Simulation summary

compound & symmetry & system & theory & remark & result & experimental value \\
\hline
K2AuNbO4 & Amm2 & - & HSE & - & computed smallest direct band-gap energy E$_g$,dir 3.15 eV & - \\
hexagonal Ba$_2$CaBr$_3$Cl$_3$ & P$\bar{6}$2m & - & HSE & - & computed smallest direct band-gap energy E$_g$,dir 4.81 eV & - \\
rhombohedral Zn$_3$In$_2$Te$_6$ & R3 & - & HSE06+D3 & - & computed smallest direct band-gap energy E$_g$,dir 1.57 eV; density 5.93 g/cm³; energy above the convex hull of competing phases 20 meV atom⁻¹ & - \\
orthorhombic SrCaGe & Pnma & - & HSE & - & computed smallest direct band-gap energy E$_g$,dir 0.86 eV & - \\
rhombohedral Cs$_2$Na$_2$BaSb$_2$ & R$\bar{3}$m & - & HSE & - & computed smallest direct band-gap energy E$_g$,dir 1.53 eV & - \\
YAgSe2 & I41/amd & - & HSE & - & computed smallest direct band-gap energy E$_g$,dir 2.78 eV; density 5.97 g/cm³ & YAgSe2 (orthorhombic, AgErSe2 type, P212121): density 5.79 g/cm³ (X-ray density) \\
monoclinic Rb$_2$H$_2$TeSe & Pm & - & r2SCAN+rVV10 & - & computed smallest direct band-gap energy E$_g$,dir 2.75 eV & - \\
monoclinic V$_2$WO$_8$ & Cm & - & HSE & - & computed smallest direct band-gap energy E$_g$,dir 3.01 eV & - \\
rhombohedral LiGeBr$_3$ & R3c & - & HSE & - & computed smallest direct band-gap energy E$_g$,dir 3.58 eV & - \\
orthorhombic LaPS & Pnma & - & HSE & - & computed smallest direct band-gap energy E$_g$,dir 1.30 eV & - \\
ZnNBr2 & P2/m & - & HSE & - & computed smallest direct band-gap energy E$_g$,dir 3.65 eV & - \\
rhombohedral BiInSe$_3$ & R3m & - & HSE & - & computed smallest direct band-gap energy E$_g$,dir 1.60 eV & - \\
cubic Na$_{13}$Mg$_4$(CO$_3$)$_8$Cl$_5$ & F23 & - & r²SCAN & - & computed smallest direct band-gap energy E$_g$,dir 5.18 eV & - \\
tetragonal KSrSF & P4/mmm & - & HSE & - & computed smallest direct band-gap energy E$_g$,dir 4.01 eV & - \\
Sr2GaNbO6 & I4/m & - & HSE & - & computed smallest direct band-gap energy E$_g$,dir 4.96 eV & band gap 3.8 eV (powder, diffuse reflectance) \\
tetragonal BiPaO$_4$ & P4/mmm & - & HSE & - & computed smallest direct band-gap energy E$_g$,dir 3.16 eV & - \\
hexagonal Li$_6$BeO$_4$ & P6$_3$mc & - & HSE & - & computed smallest direct band-gap energy E$_g$,dir 6.79 eV & - \\
rhombohedral Mg$_2$ScNbO$_6$ & R3 & - & HSE & - & computed smallest direct band-gap energy E$_g$,dir 5.53 eV & - \\
monoclinic TbCuS$_2$ & P2$_1$/c & - & HSE & 4f levels left out & computed smallest direct band-gap energy E$_g$,dir 2.19 eV & - \\
monoclinic PbSnI$_4$ & P2/m & - & HSE & - & computed smallest direct band-gap energy E$_g$,dir 2.55 eV; computed band gap with SOC 1.98 eV & - \\
hexagonal ordered In$_{0.5}$Ga$_{0.5}$S & P6$_3$mc & - & HSE & - & computed smallest direct band-gap energy E$_g$,dir 2.06 eV & - \\
monoclinic niobium(IV) oxide & P2$_1$/c & - & HSE & - & computed smallest direct band-gap energy E$_g$,dir 1.53 eV & - \\
rhombohedral SbAsO$_3$ & R3m & - & HSE & - & computed smallest direct band-gap energy E$_g$,dir 4.45 eV; density 3.70 g/cm³ & - \\
tetragonal Ag$_2$BiI$_5$ & I4/m & - & HSE & - & computed smallest direct band-gap energy E$_g$,dir 1.43 eV & Ag2BiI5 (trigonal rudorffite, R-3m): smallest direct gap 1.9 eV (film, UV-Vis absorption) \\
YTeCl & Pmmn & - & HSE & - & computed smallest direct band-gap energy E$_g$,dir 2.24 eV & - \\
Si(OH)F3 & P-1 & - & HSE & - & computed smallest direct band-gap energy E$_g$,dir 9.22 eV & - \\
triclinic IrSi$_3$P$_3$ & P1 & - & r2SCAN+rVV10 & - & computed smallest direct band-gap energy E$_g$,dir 1.68 eV & IrSi3P3 (Cm): smallest direct gap 1.8 eV (powder, diffuse reflectance) \\
hexagonal SrZrN$_2$ & P6$_3$mc & spin polarisation off & r2SCAN+rVV10 & - & computed smallest direct band-gap energy E$_g$,dir 1.61 eV & - \\
rhombohedral Li$_4$CeSi$_2$ & R$\bar{3}$m & - & HSE & - & computed smallest direct band-gap energy E$_g$,dir 0.86 eV & - \\
tetragonal Na$_5$InO$_4$ & P$\bar{4}$2m & - & HSE & - & computed smallest direct band-gap energy E$_g$,dir 3.05 eV & - \\
hexagonal gallium monoarsenide & P6$_2$22 & - & HSE & - & computed smallest direct band-gap energy E$_g$,dir 0.11 eV & GaAs (zincblende, F-43m): band gap 1.43 eV \\
trigonal trigermanium tetranitride & P31c & - & HSE & - & computed smallest direct band-gap energy E$_g$,dir 3.85 eV & - \\